HSE06 run on orthorhombic AlGa7Sb8 [Pmm2], neutral Ga vacancy (V_Ga) (site 2 of 5), 32-atom cell finished: calculated widest gap near the Fermi level = 0.559 eV, calculated gap between filled and empty levels = 0.000 eV
TASK run on MgLa2GeO6 [R-3] finished: calculated widest gap near the Fermi level = 5.668 eV, calculated gap between filled and empty levels = 5.668 eV
HSE06 run on CdSnO3 [Pnma], Ta substituting for Sn, 12.5% Ta finished: calculated widest gap near the Fermi level = 2.586 eV, calculated gap between filled and empty levels = 0.000 eV; vs expt.: undoped CdSnO3 (Pnma): band gap = 3.0 eV (powder)
HSE06 run on tetragonal Si5Sn3 [I-42m], As-for-Sn substitution (As_Sn) (site 1 of 2), 1 in 15 finished: calculated widest gap near the Fermi level = 1.019 eV, calculated gap between filled and empty levels = 0.000 eV
r2SCAN0 run on ZrSiO4 [I41/amd], Li substituting for Si, 1 in 6 finished: calculated widest gap near the Fermi level = 3.769 eV, calculated gap between filled and empty levels = 0.000 eV, net spin moment of the cell = 3 μB, largest spin moment on one atom = 0.577 μB; vs expt.: undoped ZrSiO4 (I41/amd): band gap = 7.1 eV (estimate from synchrotron-excited luminescence spectra)
r2SCAN run on trigonal CdS3SeZn3 [P3m1], neutral Zn vacancy (V_Zn) (next to 1 S and 3 Se), 32-atom cell finished: calculated widest gap near the Fermi level = 1.896 eV, calculated gap between filled and empty levels = 0.000 eV
B3PW91 run on trigonal Bi3STe2 [P-3m1], Se-for-Te substitution (Se_Te) (6-fold site), 6.25% Se (remark: doubtful) finished: calculated widest gap near the Fermi level = 0.385 eV, calculated gap between filled and empty levels = 0.385 eV
r2SCAN run on trigonal yttrium fluoride (YF3) [P-3c1] finished: calculated widest gap near the Fermi level = 8.453 eV, calculated gap between filled and empty levels = 8.453 eV